First-principles data

PET-OMat-S (machine-learned potential) run on hcp Ir (P63/mmc) (remark: without LO-TO splitting) finished: highest Γ-point phonon frequency = 195 cm^-1
DFT (r2SCAN) run on monoclinic Mg4BiSbN6 (Cm, monoclinic) finished: calculated band gap E_g = 1.30 eV
r²SCAN+D3(BJ) run on monoclinic Na2TiO3 (C2/c, monoclinic) finished: ΔH_f = -2.70 eV/atom [observed: Na2TiO3 (A): formation enthalpy -1576.1 kJ/mol (298 K)]
DFT-PBEsol run on tetragonal MgTaCo2 (P4/mmm, tetragonal), (001) plane strained biaxially by +1.6% finished: lowest zone-center optical phonon frequency (negative if imaginary) = 138.7 cm^-1
DFT (LDA) run on tetragonal NiRh2Ga3 (P4/mmm, tetragonal), in the IrRh2Ga3 lattice finished: DOS within ~0.2 eV of E_F = 0.531 states/eV per atom
HSEsol run on trigonal VNbMo4 (P-3m1, trigonal) finished: lowest zone-center optical phonon frequency (negative if imaginary) = 199.8 cm^-1
PET-OMat-S (machine-learned potential) run on orthorhombic TiVB4 (Immm, orthorhombic) finished: G_VRH = 244.8 GPa, VRH Young's modulus = 563.0 GPa, Poisson's ratio ν_H in the Hill approximation = 0.150, longitudinal acoustic velocity (polycrystalline average) = 11.13 km s⁻¹, polycrystalline shear wave velocity = 7.146 km s⁻¹, elastic-constant Debye temperature T_D = 1159 K
hybrid DFT (HSE06) run on rhombohedral ordered In0.75Al0.25P (R3m, rhombohedral), in the In3AlAs4 lattice finished: calculated lowest direct bandgap = 1.186 eV [observed: In0.75Al0.25P (alloy, P63mc): band gap 2.05 eV (nanostructure, 300 K, cathodoluminescence)]
hybrid DFT (HSE06) run on tetragonal Ca2NiPtN (P4/mmm, tetragonal) finished: elastic stiffness c33 = 310.4 GPa, elastic stiffness c44 = 33.54 GPa, Poisson's ratio ν_H in the Hill approximation = 0.275, longitudinal acoustic velocity (polycrystalline average) = 4.835 km s⁻¹, polycrystalline shear wave velocity = 2.696 km s⁻¹, elastic-constant Debye temperature T_D = 344.3 K
LC-ωPBE run on tetragonal AgHg2BSe4 (I-4, tetragonal), (001) plane strained biaxially by -0.8% finished: calculated band gap E_g = 5.08 eV
DFT (r2SCAN) run on tetragonal Ni3Sn (I4/mmm, tetragonal), (110) plane strained biaxially by -3% finished: out-of-plane strain normal to (110) = 3.958 %
PET-OMat-S (machine-learned potential) run on orthorhombic VMoIrAu (Pmmm, orthorhombic) finished: G_VRH = 127.8 GPa, VRH Young's modulus = 325.0 GPa, Poisson's ratio ν_H in the Hill approximation = 0.271, longitudinal acoustic velocity (polycrystalline average) = 5.243 km s⁻¹, polycrystalline shear wave velocity = 2.937 km s⁻¹, elastic-constant Debye temperature T_D = 394.4 K
DFT (LDA) run on Pb3Sn3SeS5 (Cm) finished: volume per atom = 25.3 Å³/atom
rMGGAC run on cubic ordered K1.5Li0.5O (Pn-3m, cubic) finished: average electron effective mass = 0.48 mₑ
DFT-PBEsol run on kesterite Cu2ZnSnSe4 (I-4), -2% uniaxial strain along [001] finished: energy relative to the unstrained structure = 1.217 meV atom⁻¹, tension-positive uniaxial stress = -0.849 GPa
DFT (LDA) run on rhombohedral Cs3K2AgSb2 (R-3m, rhombohedral) finished: average electron effective mass = 0.19 mₑ
DFT-PBEsol run on rhombohedral BaCu2In (R-3m, rhombohedral) finished: (ρλ)_ab = 11.30 10⁻¹⁶ Ω m², Poisson's ratio ν_H in the Hill approximation = 0.321, longitudinal acoustic velocity (polycrystalline average) = 3.430 km s⁻¹, polycrystalline shear wave velocity = 1.761 km s⁻¹, elastic-constant Debye temperature T_D = 202.9 K
mBJ run on monoclinic K2SnMg2Te4 (C2/m, monoclinic), in the Tl2SnMg2Te4 lattice finished: calculated band gap E_g = 1.38 eV
BEEF-vdW run on tetragonal LaMoNAs (P4/nmm, tetragonal) finished: volume per atom = 18.1 Å³/atom
HISS+SOC run on orthorhombic Pb3SnS2Se2 (Cmmm, orthorhombic) finished: volume per atom = 26.9 Å³/atom
HSE06+BSE run on Ca2SrCl6 (P-62m) finished: n(589 nm) with excitonic effects = 1.979
hybrid DFT (HSE06) run on K2VBr3F (Immm), on the lattice of K2VCl3F finished: lowest zone-center optical phonon frequency (negative if imaginary) = 43.74 cm^-1
DFT (r2SCAN) run on hexagonal LaAuO2 (P63/mmc, hexagonal) finished: ΔH_f = -2.37 eV/atom
PET-OMat-S (machine-learned potential) run on monoclinic CsNa2SbSe3S (Cm, monoclinic) finished: polycrystalline shear wave velocity = 1.483 km s⁻¹, elastic-constant Debye temperature T_D = 152.0 K